Calculated properties

| Formula | Space group | System | Theory | Remark | Result | experimental value |
|---|---|---|---|---|---|---|
| trigonal Al2 Ca1 O8 Si2 | P3̄ | - | PET-OMAD-S (machine-learned potential) | - | atomic volume 12.9 Å^3/atom | Al2 Ca1 O8 Si2 (P-1): volume 12.86 Å³/atom (diffraction) |
| SnNI | P4/nmm | on the lattice of CeNI | r2SCAN+D3(BJ) | without LO-TO splitting | highest phonon wavenumber at q = 0 (without LO–TO splitting) 636 cm-1 | - |
| trigonal Hf3 S1 Se5 | P3m1 | - | r2SCAN+D3(BJ) | - | direction-averaged hole mass m_h (harmonic mean) 0.285 mₑ | - |
| stannite Ag₂CdGeSe₄ | - | - | PET-MAD-S 1.6+D3(BJ) (machine-learned potential) | - | bulk modulus 52 GPa | - |
| tetragonal HfTe (hafnium telluride) | I4₁md | - | LDA | - | softest optical mode frequency at q = 0 (negative if unstable) 93.74 cm-1 | - |
| Ag2Zn2TeO6 | C2/m | at 16 GPa | PBEsol | - | mass per unit volume 7.639 g/cm³; mean NN distance 2.015 angstrom; minimum distance from Ag to its nearest neighbors 2.278 angstrom; longest Ag–X distance (X = first-shell neighbor) 2.278 angstrom; volumetric strain -19.02 % | - |
| orthorhombic Ta₆TiVCo₄ intermetallic | Amm2 | - | r2SCAN-L | - | formation energy -0.18 eV atom⁻¹ | - |
| trigonal GaAl₂As₃ (gallium aluminum arsenide) | P3m1 | +2.4% biaxial strain in the (11-20) plane | PET-OMat-S (machine-learned potential) | - | isotropic average of the lattice thermal conductivity tensor at room temperature 29.74 W/(m K); phonon thermal conductivity perpendicular to the c-axis at room temperature 33.31 W/(m K); c-axis lattice thermal conductivity at room temperature 22.61 W/(m K); orientation-averaged phonon thermal conductivity at room temperature for isotopically pure material 30.08 W/(m K) | - |
| IrPt3 | Pm-3m | - | BLYP | - | calculated E_gap 0.00 eV | - |
| MgCdZn2Te3Se | Cm | - | PBEsol | doubtful | mean high-frequency relative permittivity 7.774; mean long-wavelength refractive index 2.788 | - |
| orthorhombic Ta₃WCo₂ intermetallic | Fmm2 | +1.5% biaxial strain in the (001) plane, other dimensions held | r2SCAN | - | near-Fermi-level density of states (DOS, window half-width ≈ 0.2 eV) 0.828 states/eV per atom; energy relative to the unstrained structure 11.16 meV per atom; average of the two in-plane principal stresses (tension taken as positive) 7.752 GPa | - |
| hexagonal Rb₂AgAuS₂ (rubidium silver gold sulfide) | P6̄m2 | - | PET-MAD-S 1.6+D3(BJ) (machine-learned potential) | - | softest optical mode frequency at q = 0 (negative if unstable) 40.98 cm-1 | - |
| trigonal F2 O6 P2 Ti1 | P3̄m1 | +0.75% biaxial strain in the (0001) plane | optB88-vdW | doubtful: it relaxed to a cell whose proportions differ from the given one's by over 8% | atomic volume 12.2 Å^3/atom | - |
| hexagonal TaRuCo intermetallic | P6₃/mmc | at 9 GPa | PET-OMat-S (machine-learned potential) | - | atomic volume 13.4 Å^3/atom | - |
| tetragonal Al₂SnSe (aluminum tin selenide) | I4̄2d | +2% biaxial strain in the (110) plane | PBEsol | - | energy relative to the unstrained structure 6.633 meV per atom; average of the two in-plane principal stresses (tension taken as positive) 1.954 GPa | - |
| monoclinic As2 Mg1 Si1 | Cm | - | r2SCAN | - | direction-averaged hole mass m_h (harmonic mean) 0.586 mₑ | - |
| hexagonal BaPdAs (barium palladium arsenide) | P6̄m2 | - | PET-OMat-S (machine-learned potential) | - | softest optical mode frequency at q = 0 (negative if unstable) 71.14 cm-1 | - |
| tetragonal TaPtAl intermetallic | I4mm | - | r2SCAN+D3(BJ) | - | atomic volume 15.3 Å^3/atom | - |
| cubic BaY₂O₄ (barium yttrium oxide) | Fd3̄m | - | r2SCAN+D3(BJ)-ATM | without LO-TO splitting | highest phonon wavenumber at q = 0 (without LO–TO splitting) 569 cm-1 | - |
| BaPb2Br5Cl | Cm | - | PBEsol | - | θ_D^el 117.9 K | - |
| tetragonal ZrFe₂Si₂ (zirconium iron silicide) | I4/mmm | on the lattice of GdFe2Si2 | PBEsol+SOC | - | near-Fermi-level density of states (DOS, window half-width ≈ 0.2 eV) 0.767 states/eV per atom | - |
| orthorhombic Ta₅Mo₃ intermetallic | Cmmm | - | PBEsol | - | intrinsic resistivity at 300 K 9.3 μΩ·cm | - |
| trigonal O6 Pb1 S1 Sr1 | P312 | - | HISS+SOC | - | atomic volume 13.1 Å^3/atom | - |
| orthorhombic O3 Si1 Zn1 | Amm2 | - | rigid-ion Morse (force field) | without LO-TO splitting | highest phonon wavenumber at q = 0 (without LO–TO splitting) 961 cm-1 | - |